DFT results

With SevenNet-l3i5 (machine-learned potential), we obtain for a Mn_Ga center (site 2 of 2) in YGa2N3 in P3m1, trigonal (1/8 substitution) a ΔE_sub of 1.0 eV.

With LAK, we obtain for Fe3CoNi4B4 in Amm2, orthorhombic a net magnetization of 0.8 μB/atom.

With PBEsol, we obtain for a Fe3Ni(010) slab in Cmmm, orthorhombic (7.8 Å thin film) a net magnetization of 2.1 μB/atom.

With r2SCAN, we obtain for a Vac_S^{0} center (site 3 of 5) in a sheet of W2MoS5Se (relative to the pure elements, supercell of 27 atoms) a formation energy of 3.1 eV.

With LDA, we obtain for a Sb_Zn center in stannite copper zinc tin sulfide (1/4 substitution) a calculated HOMO-LUMO gap of 0.000 eV.

With HSE06, we obtain for the (001) facet of InI (indium(I) iodide) in Cmcm, orthorhombic (11.7 Å thin film) an E_vac − E_CBM of 3.4 eV.

Calculations on CaCo2O4 in Cmcm, orthorhombic with LDA yield a lattice parameter a of 2.897 angstrom, a cell length b of 9.328 angstrom and a c-axis length of 9.346 angstrom.

With PW91, we obtain for ScIn3Ga2Al2O12 in R3, rhombohedral (remark: doubtful: it includes the strain energy of another functional's geometry) a formation energy per atom of -2.2 eV per atom.

With HSE06@PBE, we obtain for a HfSiC2(11-20) slab in P3m1, trigonal (5.0 Å thin film) an E_vac − E_VBM of 4.0 eV.

With PBE, we obtain for the (100) surface of LiBGeO4 in I-4 (9.1 Å film) an E_vac − E_CBM of 3.8 eV.

With PET-OMat-S (machine-learned potential), we obtain for NaCl-type tin antimonide an atomic volume of 29 Å3/atom. Experimentally, it has a volume of 28.79 Å³/atom (diffraction).

Calculations on SnSeS in Imma, orthorhombic with r2SCAN yield a lattice parameter a of 7.472 angstrom, a cell length b of 7.691 angstrom and a c-axis length of 10.62 angstrom.

Calculations on an isolated sheet of WS2 (tungsten disulphide) in P6_3/mmc, hexagonal (1-layer-thick film) with PBE+SOC yield a calculated smallest direct gap of 1.635 eV. When bulk WS2 (P63/mmc) is measured, the smallest direct gap is 2.0 eV (300 K, A exciton transition energy, exciton binding not added).

With SevenNet-0 (machine-learned potential), we obtain for a hexagonal chromium disilicide(0001) slab (10.5 Å thin film) a surface energy σ of 1.5 J/m2.

With PBE, we obtain for a PdNi2(100) slab in Immm, orthorhombic (5.3 Å thin film) a DOS within ~0.2 eV of EF of 1.905 states/eV per atom, a DOS spin polarization near EF of -83.01 % and a largest atomic spin magnetic moment of 0.836 μB.

With MS2, we obtain for β-tin(IV) nitride a calculated VBM–CBM gap of 0.3 eV. Experimentally, Sn3N4 (γ, spinel, Fd-3m) has a band gap of 1.55 eV.

With r2SCAN, we obtain for IrPt3Si4 in Pm a DOS within ~0.4 eV of EF of 0.210 states/eV per atom.

Calculations on Te substituting for Se (site 2 of 3) in Ga4Se3S in P3m1 (1 in 12) with r²SCAN+D3(BJ) (remark: doubtful: it includes the strain energy of another functional's geometry) yield a ΔE_sub of 0.8 eV.

With PBE, we obtain for a NaMnP(100) slab in P4/nmm, tetragonal (7.5 Å thin film) a work function φ of 3.3 eV.

Calculations on AuCu2Sn in Cmcm with PBEsol yield a DOS within ~0.2 eV of EF of 0.275 states/eV per atom.

Calculations on F substituting for O in a sheet of SnO (1 in 18) with PBEsol yield a lattice parameter a of 3.774 angstrom, a distance between the outermost atomic planes of 2.491 angstrom, a mean dopant-site bond length (CN = 4) of 2.388 angstrom and a change in the in-plane area per atom of -0.316 %.

With LDA, we obtain for SnGeO4 in Cmmm a lattice parameter a of 6.387 angstrom, a cell length b of 6.493 angstrom, a c-axis length of 3.034 angstrom, a density of 6.740 g cm⁻³, an average nearest-neighbor distance of 1.910 angstrom and an avg. distance from Ge to its 6 NNs of 1.906 angstrom.

With r2SCAN, we obtain for WSnTe4 in Imma, orthorhombic a lattice parameter a of 7.389 angstrom, a cell length b of 8.808 angstrom, a c-axis length of 12.03 angstrom, a density of 6.897 g cm⁻³, an average nearest-neighbor distance of 2.769 angstrom and a shortest interatomic contact of 2.708 angstrom.

Calculations on the (010) surface of SnMgO2 in P21/m (7.0 Å film) with r2SCAN yield an E_vac − E_CBM of 2.7 eV.